{"compound": "stannite Cu2ZnSiTe4", "method": "HSE", "net magnetization [μB/atom]": 0.00}
{"compound": "trigonal HgZrTeO6", "space_group": "P312", "method": "r²SCAN", "shear modulus of elasticity [GPa]": 24, "Young's modulus of elasticity [GPa]": 66}
{"compound": "tetragonal Li2SbBr4", "space_group": "I4/mmm", "method": "r²SCAN+rVV10", "remark": "the magnetic order is undecided", "max. atomic moment [μ_B]": 0.08, "volume magnetization μ0M [T]": 0.01, "spin polarization ratio at the Fermi energy (absolute value) [%]": 2, "min(E_non-FM) − EFM [meV per magnetic atom]": 1}
{"compound": "CsPbF3", "space_group": "R3c", "measured": "CsPbF3 (Pm-3m): refractive index = 1.599 (powder, at 589 nm, grain immersion)", "method": "r²SCAN, of the electrons alone, at long wavelengths", "index of refraction (n)": 1.669, "Δn": 0.003}
{"compound": "cubic GdMgFeH6", "space_group": "F-43m", "method": "r²SCAN", "maximum phonon frequency ω_max at the Gamma point (no NAC) [cm^-1]": 1606, "minimum optical vibrational frequency [cm^-1]": 164, "frequency of H vibrating in phase with its periodic images [cm^-1]": 1067}
{"compound": "SrSn2", "space_group": "Imma", "method": "anisotropic Eliashberg theory in PBEsol", "anisotropic Eliashberg Tc [K]": 2.8}
{"compound": "orthorhombic Bi2GaReO8", "space_group": "Amm2", "method": "r²SCAN", "volume per atom [Å3/atom]": 16.1}
{"compound": "tetragonal AgSnF5", "space_group": "I-4", "method": "HSE", "calculated energy gap [eV]": 3.63}
{"compound": "rhombohedral Ba2Sr2Ti3GeO12", "space_group": "R-3m", "method": "r²SCAN", "crystallographic density Dx [g/cm^3]": 5.89, "signed distance to the hull of all other phases (positive above) [meV per atom]": 26, "cohesive energy of the solid [eV per atom]": 6.16}
{"compound": "trigonal In5Se5Br3", "space_group": "P3m1", "method": "r²SCAN+rVV10", "crystallographic density Dx [g/cm^3]": 5.26, "signed distance to the hull of all other phases (positive above) [meV per atom]": 27, "cohesive energy of the solid [eV per atom]": 3.16}
{"compound": "monoclinic Rb2Cd2TeO6", "space_group": "C2/m", "method": "r²SCAN, averaged at 300 K", "direction-averaged hole mass [m_e]": 7.01}
{"compound": "rhombohedral Rb3Au3As2", "space_group": "R-3m", "method": "r²SCAN+rVV10", "volume per atom [Å3/atom]": 29.2}
{"compound": "hexagonal Zr3OsGa5", "space_group": "P-62m", "method": "GGA-PBEsol", "volume per atom [Å3/atom]": 17.1}
{"compound": "ferroelectric orthorhombic zirconia", "measured": "ZrO2 (phase not stated): static permittivity = 25", "method": "r²SCAN", "static relative permittivity": 25.8}
{"compound": "tetragonal PrRh2Si2", "space_group": "I4/mmm", "method": "r²SCAN", "remark": "4f moments left out", "net magnetization [μB/atom]": 0.00}
{"compound": "orthorhombic Na2HgS2", "space_group": "Ibam", "method": "r²SCAN", "volume per atom [Å3/atom]": 24.1}
{"compound": "tetragonal Zr4RhCu", "space_group": "P4/nbm", "method": "r²SCAN", "volume per atom [Å3/atom]": 19.2}
{"compound": "monoclinic Cs6S3Br7", "space_group": "P2", "method": "r²SCAN+rVV10 with independent particles and HSE06's gap", "high-frequency dielectric constant ε∞ in the independent-particle approximation": 3.53, "Abbe no.": 10.8, "spread in the absorption edge across light polarizations [eV]": 0.37, "maximum theoretical power conversion efficiency (PCE) of a solar absorber layer 500 nm thick [%]": 2.3, "absorption coefficient at 589 nm [per μm]": 0.00}
{"compound": "tetragonal Rb6K2O", "space_group": "I4/mmm", "method": "r²SCAN+rVV10", "volume per atom [Å3/atom]": 67.7}
{"compound": "cubic NaPdAg6", "space_group": "Fm-3m", "method": "GGA-PBE", "crystallographic density Dx [g/cm^3]": 9.02, "signed distance to the hull of all other phases (positive above) [meV per atom]": 30, "cohesive energy of the solid [eV per atom]": 2.53, "density of states at the Fermi energy [per eV per atom]": 0.25}
{"compound": "Cs2HgS", "space_group": "R3m", "method": "r²SCAN+rVV10", "ΔEf [eV per atom]": -0.82}
{"compound": "wolframite indium niobate", "method": "r²SCAN", "fraction of the phonon thermal conductivity carried by interband tunneling at 300 K (r2SCAN BTE) [%]": 4, "anisotropy factor κ_lat(max)/κ_lat(min) at T = 300 K from the BTE with the r2SCAN meta-GGA": 1.80, "smallest principal value of the lattice thermal conductivity tensor at 300 K from the Boltzmann transport equation with r²SCAN [W/(m K)]": 6.85, "average relative linewidth ⟨Γ/ω⟩ at 300 K from the r2SCAN phonon Boltzmann equation [%]": 1.7, "phonon thermal conductivity κph in the direction where it is highest, from the Boltzmann equation with r2SCAN at 300 K [W/(m K)]": 12.34, "phonon mean free path at 50% cumulative lattice thermal conductivity at 300 K (BTE, r2SCAN) [nm]": 37.9}
{"compound": "orthorhombic AsSeI", "space_group": "Pna21", "method": "r²SCAN+rVV10", "crystallographic density Dx [g/cm^3]": 5.18, "cohesive energy of the solid [eV per atom]": 2.59}
{"compound": "Ti3Mo3Ir2", "space_group": "R32", "method": "LDA", "ΔEf [eV per atom]": -0.49}